Simulation summary

Au1 In2 (P$\bar{3}$m1, #164) by PBEsol -> lattice parameter along the a axis 3.519 angstrom, lattice parameter c 6.318 angstrom, ρ$_{calc}$ 10.45 g/cm^3, mean distance to the closest neighbouring atom 2.813 angstrom; vs lab value: Au1 In2 (Fm-3m): density 10.3 g/cm³
Pb4 Se1 Sn1 Te4 (R3m, #160) by PBE -> lattice parameter along the a axis 4.571 angstrom, lattice parameter c 56.05 angstrom, ρ$_{calc}$ 7.548 g/cm^3, mean distance to the closest neighbouring atom 3.201 angstrom
NiPS3 (C2/m) by rev-vdW-DF2 -> lattice parameter along the a axis 5.785 angstrom, cell length b 10.02 angstrom, lattice parameter c 6.529 angstrom, ρ$_{calc}$ 3.410 g/cm^3, mean distance to the closest neighbouring atom 2.124 angstrom, conventional-cell β 107.0 °; vs lab value: a = 5.812 Å (on the paper's own axes)
Ag1 Co5 Sn2 (Amm2, #38), at 5 GPa by PBEsol -> lattice parameter along the a axis 4.204 angstrom, cell length b 5.483 angstrom, lattice parameter c 8.940 angstrom, ρ$_{calc}$ 10.31 g/cm^3, mean distance to the closest neighbouring atom 2.506 angstrom, average distance from the Co site to its 12 nearest neighbors 2.628 angstrom
Nb1 O6 Ta2 (P$\bar{3}$m1, #164), -1.2% biaxial strain in the (0001) plane by PBE -> lattice parameter along the a axis 3.583 angstrom, lattice parameter c 8.354 angstrom, ρ$_{calc}$ 9.846 g/cm^3, mean distance to the closest neighbouring atom 2.105 angstrom, shortest Ta–X distance (X in the first shell) 2.046 angstrom, maximum first-shell bond length around tantalum 2.207 angstrom
Ge5 Si11 (Pm, #6), -2% biaxial strain in the (010) plane by r2SCAN -> lattice parameter along the a axis 6.577 angstrom, cell length b 3.915 angstrom, lattice parameter c 12.57 angstrom, ρ$_{calc}$ 3.449 g/cm^3, mean distance to the closest neighbouring atom 2.341 angstrom, shortest Ge–X distance (X in the first shell) 2.353 angstrom
S (P3$_{2}$21, #154), -1.5% uniaxial strain along [1-100] by PBE+D3(BJ) (remark: doubtful) -> lattice parameter along the a axis 4.239 angstrom
Cu1 Fe1 I4 (Cm, #8), -4.5% biaxial strain in the (001) plane by rev-vdW-DF2 -> lattice parameter along the a axis 6.762 angstrom, cell length b 3.684 angstrom, lattice parameter c 13.64 angstrom, ρ$_{calc}$ 6.129 g/cm^3, mean distance to the closest neighbouring atom 2.720 angstrom, shortest I–X distance (X in the first shell) 2.692 angstrom
RuRhAl2 (P4/mmm) by PBE -> lattice parameter along the a axis 3.001 angstrom, lattice parameter c 6.002 angstrom, ρ$_{calc}$ 7.923 g/cm^3, mean distance to the closest neighbouring atom 2.589 angstrom, shortest Rh–X distance (X in the first shell) 2.621 angstrom, maximum first-shell bond length around rhodium 2.621 angstrom
LaLuTaNbO8 (P2) by r2SCAN -> lattice parameter along the a axis 5.178 angstrom, cell length b 5.583 angstrom, lattice parameter c 5.371 angstrom, ρ$_{calc}$ 7.698 g/cm^3, mean distance to the closest neighbouring atom 1.985 angstrom, conventional-cell β 96.12 °
PbVCSn (P3m1), at 12 GPa by PBE -> lattice parameter along the a axis 3.220 angstrom, lattice parameter c 16.19 angstrom, ρ$_{calc}$ 8.880 g/cm^3, mean distance to the closest neighbouring atom 2.279 angstrom, average Pb-site bond length (first coordination sphere) 2.892 angstrom
N2 Nb1 Ta1 (Pmm2, #25) by PBEsol -> lattice parameter along the a axis 2.865 angstrom, cell length b 2.931 angstrom, lattice parameter c 5.074 angstrom, ρ$_{calc}$ 11.76 g/cm^3, mean distance to the closest neighbouring atom 2.209 angstrom
Ba2 S6 Ti1 V1 (P$\bar{3}$m1, #164), +1% biaxial strain in the (0001) plane by PBE -> lattice parameter along the a axis 6.855 angstrom, lattice parameter c 5.642 angstrom, ρ$_{calc}$ 4.092 g/cm^3, mean distance to the closest neighbouring atom 2.593 angstrom, shortest Ba–X distance (X in the first shell) 3.400 angstrom, maximum first-shell bond length around barium 3.523 angstrom
EuFe9Ga2 (I41/amd) by PBE+U -> lattice parameter along the a axis 10.23 angstrom, lattice parameter c 6.450 angstrom
Al1 Hf4 N3 (P6$_{3}$/mmc, #194) by PBEsol -> lattice parameter along the a axis 3.165 angstrom, lattice parameter c 24.59 angstrom, ρ$_{calc}$ 12.19 g/cm^3, mean distance to the closest neighbouring atom 2.313 angstrom
MnI2 (C2/m), +3.6% uniaxial strain along [010] by rev-vdW-DF2 -> lattice parameter along the a axis 7.037 angstrom, cell length b 4.230 angstrom, lattice parameter c 6.690 angstrom, ρ$_{calc}$ 5.149 g/cm^3, mean distance to the closest neighbouring atom 2.869 angstrom, shortest Mn–X distance (X in the first shell) 2.869 angstrom; vs lab value: unstrained MnI2 (P-3m1): density 5.01 g/cm³
Mo1 S4 W1 (Pm, #6), -1.2% biaxial strain in the (001) plane by PBE+D3(BJ) -> lattice parameter along the a axis 5.616 angstrom, cell length b 3.147 angstrom, lattice parameter c 11.89 angstrom, ρ$_{calc}$ 6.489 g/cm^3, mean distance to the closest neighbouring atom 2.404 angstrom, shortest W–X distance (X in the first shell) 2.383 angstrom
InB7N8 (Amm2) by rev-vdW-DF2 -> lattice parameter along the a axis 2.595 angstrom, cell length b 13.18 angstrom, lattice parameter c 9.367 angstrom, ρ$_{calc}$ 3.135 g/cm^3, mean distance to the closest neighbouring atom 1.482 angstrom
Mg4 O8 Sn1 Zr1 (P2/m, #10), +1.5% biaxial strain in the (001) plane by r2SCAN -> lattice parameter along the a axis 5.216 angstrom, cell length b 3.138 angstrom, lattice parameter c 9.817 angstrom, ρ$_{calc}$ 4.497 g/cm^3, mean distance to the closest neighbouring atom 2.039 angstrom, shortest Mg–X distance (X in the first shell) 2.009 angstrom
TiNbRu2 (P4/mmm) by PBEsol -> lattice parameter along the a axis 3.056 angstrom, lattice parameter c 6.310 angstrom, ρ$_{calc}$ 9.661 g/cm^3, mean distance to the closest neighbouring atom 2.651 angstrom
As3 Ga4 P1 (R3m, #160), +0.5% biaxial strain in the (0001) plane by PBE -> lattice parameter along the a axis 4.041 angstrom, lattice parameter c 39.32 angstrom, ρ$_{calc}$ 4.789 g/cm^3, mean distance to the closest neighbouring atom 2.453 angstrom, shortest Ga–X distance (X in the first shell) 2.389 angstrom, maximum first-shell bond length around gallium 2.490 angstrom
Ga3 In1 S1 Se3 (P3m1, #156) by r2SCAN+D3(BJ) -> lattice parameter along the a axis 3.770 angstrom, lattice parameter c 16.19 angstrom, ρ$_{calc}$ 4.942 g/cm^3, mean distance to the closest neighbouring atom 2.468 angstrom, shortest In–X distance (X in the first shell) 2.589 angstrom, maximum first-shell bond length around indium 2.611 angstrom
In2GaAlO6 (Cm) by PBEsol -> lattice parameter along the a axis 12.27 angstrom, cell length b 3.200 angstrom, lattice parameter c 5.952 angstrom, ρ$_{calc}$ 6.042 g/cm^3, mean distance to the closest neighbouring atom 1.916 angstrom, conventional-cell β 96.64 °
petříčekite (CuSe$_{2}$), -1.6% biaxial strain in the (001) plane by PBEsol -> lattice parameter along the a axis 4.895 angstrom, cell length b 6.014 angstrom, lattice parameter c 3.795 angstrom, ρ$_{calc}$ 6.585 g/cm^3, mean distance to the closest neighbouring atom 2.398 angstrom, shortest Se–X distance (X in the first shell) 2.356 angstrom; vs lab value: CuSe2 (Pnnm): a = 5.103, b = 6.292, c = 3.812 Å (diffraction, on the paper's own axes)